| crystal | symmetry | case | theory | remark | volume per atom [Å^3/atom] | experimental value |
|---|---|---|---|---|---|---|
| MgHfAgTl | F-43m | - | PET-OMat-S (machine-learned potential) | - | 21 | - |
| antifluorite magnesium germanide | - | at 0.5 GPa | r2SCAN+rVV10 | - | 21 | - |
| InAuO | Cmme | - | DFT (PBE) | - | 22 | - |
| La9Y2Fe4In9 | Cmmm | - | DFT (PBE) | - | 27 | - |
| zinc-blende SiGe | F-43m | at 4 GPa | DFT-LDA | - | 20 | - |
| ZrTiN2 | P4/mmm | -1.6% biaxial strain in the (001) plane | LAK | - | 11 | - |
| TaNbC2 | P-6 | +0.75% uniaxial strain along [0001] | DFT (PBE) | - | 12 | - |
| MgZn4O5 | C2/m | +2.25% uniaxial strain along [001] | DFT (PBEsol) | - | 10 | - |
| CaAl2ZrO6 | P4/mmm | - | SCAN | - | 10 | - |
| Ga2PAs | P3m1 | - | PET-OMAD-S (machine-learned potential) | - | 21 | - |
| Ga2AlAs3 | Cm | Cm order with 44% unlike pairs | PET-OMat-S (machine-learned potential) | - | 24 | - |
| MnFe4 | I4/mmm | +1% biaxial strain in the (001) plane | CHGNet 0.3.0 (machine-learned potential) | doubtful: it relaxed to a cell whose proportions differ from the given one's by over 8% | 11 | - |
| MoReS2Se2 | Pm | +2.4% biaxial strain in the (001) plane | PBE+D3(BJ) | - | 19 | - |
| diamond-cubic Ge | Fd-3m | - | DFT-LDA | - | 23 | volume = 22.63 Å³/atom (298 K, diffraction) |
| hexagonal boron nitride | - | +1.2% biaxial strain in the (0001) plane | vdW-DF-cx | - | 9 | unstrained BN (P63/mmc): volume = 9.04 Å³/atom (diffraction) |
| wurtzite beryllium oxide | - | +1.6% uniaxial strain along [0001] | Tersoff (force field) | - | 8 | unstrained BeO (P63mc): volume = 6.90 Å³/atom (diffraction) |
| HfTiS4 | P2/m | - | rev-vdW-DF2 | - | 20 | - |
| SrCaTi2O6 | I-42m | - | PBE+U | - | 12 | - |
| lithium gallate (LiGaO2) | P3m1 | - | DFT (PBE) | - | 11 | LiGaO2 (Pna21): volume = 10.75 Å³/atom (diffraction) |
| LiLaPbP2 | Pmmm | +0.75% uniaxial strain along [100] | DFT (PBE) | - | 22 | - |
| Y2TaNbO8 | C2 | -0.75% biaxial strain in the (100) plane | DFT (PBEsol) | - | 12 | - |
| scheelite-type NaO4I | I41/a | - | MACE-MPA-0 (machine-learned potential) | - | 16 | volume = 14.18 Å³/atom (diffraction) |
| TiHfCN | R3m | - | PET-OMat-S (machine-learned potential) | - | 11 | - |
| Sb2STe2 | P3m1 | -2.4% biaxial strain in the (0001) plane | PBE+D3(BJ) | - | 28 | - |
| bismuth telluride (Bi2Te3) | R-3m | -0.5% biaxial strain in the (0001) plane | CHGNet 0.3.0+D3(BJ) (machine-learned potential) | - | 33 | unstrained Bi2Te3 (R-3m): volume = 33.87 Å³/atom (diffraction) |
| VBGe2 | P3m1 | - | PET-OMat-S (machine-learned potential) | - | 15 | - |
| In2GaAlN4 | Cm | -1% biaxial strain in the (001) plane | GFN1-xTB (tight binding) | - | 15 | - |
| hexagonal LaBr3 | P63/m | - | DFT (PBEsol) | - | 31 | volume = 30.98 Å³/atom (diffraction) |
| CsRbI2 | P4/mmm | - | SevenNet-l3i5+D3(BJ) (machine-learned potential) | - | 45 | - |
| K2CoTiO4 | Pmm2 | - | PET-OMat-S (machine-learned potential) | - | 13 | - |
| PbSe2O5 | P21/c | -1% uniaxial strain along [010] | DFT (PBEsol) | - | 15 | unstrained PbSe2O5 (P21/c): volume = 15.58 Å³/atom (295 K, diffraction) |
| NbOsCo3Cu3 | P-4m2 | - | DFT (PBEsol) | - | 12 | - |